Calculated properties

Calculations on triclinic CsGaCl3 [#2] with DFT (LDA) yield a calculated band-gap energy of 3.59 eV.
Calculations on monoclinic AlGa2P2Sb [#8] (+1% biaxial strain in the (100) plane) with DFT-HSE06 yield a calculated band-gap energy of 1.48 eV.
Calculations on tetragonal AgCuGa2Se4 [#121] with evGW0@r2SCAN yield a calculated band-gap energy of 0.56 eV.
With DFT-HSE06, we obtain for trigonal SnSi3 [#156] a calculated band-gap energy of 0.49 eV.
With r2SCAN0, we obtain for Ba2Sr2As2O [I4/mmm] (on the lattice of Ba2Ca2As2O) (remark: doubtful) a calculated band-gap energy of 1.82 eV.
Calculations on BaMgPF [P4/nmm] with DD-r2SCANH yield a calculated band-gap energy of 3.04 eV.
Calculations on rhombohedral Sn2SeS3 [#166] with DD-r2SCANH yield a calculated band-gap energy of 1.87 eV.
Calculations on rhombohedral PbSb2Te4 [#166] with LAK yield a calculated band-gap energy of 0.56 eV.
With HSE06+D3, we obtain for orthorhombic Al2S2BrI [#25] a calculated band-gap energy of 2.65 eV.
Calculations on rhombohedral NiAg [#166] with AM05 yield a calculated band-gap energy of 0.00 eV.
Calculations on CsCl-type caesium bromide with GW (G0W0 from HSE06) yield a calculated band-gap energy of 7.12 eV. Experimentally, it has a band gap of 7.3 eV.
With DFT-HSE06, we obtain for NaAu2AlF6 [R-3] (on the lattice of NaAg2AlF6) a calculated band-gap energy of 2.42 eV.
With HSE12, we obtain for hexagonal ReIr3 [#194] a calculated band-gap energy of 0.00 eV.
Calculations on In2AlN3 [P-3m1] with DD-r2SCANH yield a calculated band-gap energy of 2.41 eV.
With HISS, we obtain for rhombohedral InGa2AlSb4 [#160] a calculated band-gap energy of 0.90 eV.
With DFT-HSE06, we obtain for LaGaSe2 [P21] (at 1 GPa) a calculated band-gap energy of 1.05 eV.
With HISS, we obtain for Ca4Co4BCSi2 [C2/m] a calculated band-gap energy of 0.00 eV.
With PBEsol+U, we obtain for Ag2CrO2 [P-3m1] a calculated band-gap energy of 0.00 eV.
With PBE0-1/3, we obtain for orthorhombic Rb2VCl3F [#71] (+1.6% uniaxial strain along [001]) (remark: not the ground state) a calculated band-gap energy of 5.22 eV.
With DFT-PBEsol, we obtain for ZnAg6Al [P-6m2] (on the lattice of MgAg6Al) a calculated band-gap energy of 0.00 eV.
With DFT (LDA), we obtain for tetragonal ZrAl [#123] a calculated band-gap energy of 0.00 eV. As measured, ZrAl (Cmcm) has a band gap of 0 eV (metallic, no gap).
With DD-PBE0, we obtain for hafnon (hafnium(IV) silicate) a calculated band-gap energy of 8.23 eV. Experimentally, HfSiO4 (amorphous) has a band gap of 6.0 eV.
Calculations on Pb2SSe [C2/m] (-2% biaxial strain in the (001) plane) with HSE12s yield a calculated band-gap energy of 0.31 eV. As measured, unstrained PbS0.5Se0.5 (alloy, Fm-3m) has a band gap of 0.33 eV (300 K).
With HISS, we obtain for Ti6Nb2VZn3 [Cmmm] a calculated band-gap energy of 0.00 eV.
Calculations on zinc-blende ZnSe [#216] (at 2 GPa) with N12-SX yield a calculated band-gap energy of 2.61 eV. In the lab, ZnSe (F-43m) at ambient pressure shows a band gap of 2.58 eV (298 K, direct).
With RS-DDH, we obtain for orthorhombic SbInO3 [#33] a calculated band-gap energy of 3.95 eV.
Calculations on trigonal Hg6S3SeTe2 [#156] with DFT-r2SCAN yield a calculated band-gap energy of 0.00 eV.
Calculations on cubic HfPt3B [#221] (on the lattice of HfRh3B) with DFT-r2SCAN yield a calculated band-gap energy of 0.00 eV.
Calculations on Ba3BeN2O [P4/mmm] with B3LYP yield a calculated band-gap energy of 1.91 eV.
With SCAN0, we obtain for rhombohedral SrGeTe2 [#166] a calculated band-gap energy of 2.82 eV.
Calculations on orthorhombic aluminum orthoniobate [#65] with QSGW yield a calculated band-gap energy of 4.16 eV.
Calculations on trigonal TaTi2SiC4 [#156] with DFT-HSE06 yield a calculated band-gap energy of 0.00 eV.